Mg4Sn3GeP8 (P1, #1) / PBEsol / volume per atom: 24.1 A^3/atom
chalcopyrite CuInSe2, +1.6% uniaxial strain parallel to [110] / r2SCAN / volume per atom: 24.7 A^3/atom; vs measured: unstrained CuInSe2 (I-42d): volume 24.26 Å³/atom (diffraction)
Y2InCu3O6 (C2/m, #12), P = 12 GPa / r2SCAN / volume per atom: 13.6 A^3/atom
W2AuPd3 (Pmm2, #25) / r2SCAN+SOC / volume per atom: 15.2 A^3/atom
VMoP2 (Pmc21) / HSE06 / volume per atom: 13.6 A^3/atom
Sn5S2Se3 (I4/mmm) / r2SCAN / volume per atom: 26.1 A^3/atom
Na4GaICl4 (C2/m) / PET-MAD-S 1.6 (machine-learned potential) / volume per atom: 25.4 A^3/atom
HfTi2Al4 (I4/mmm, #139) / HSE06 / volume per atom: 16.9 A^3/atom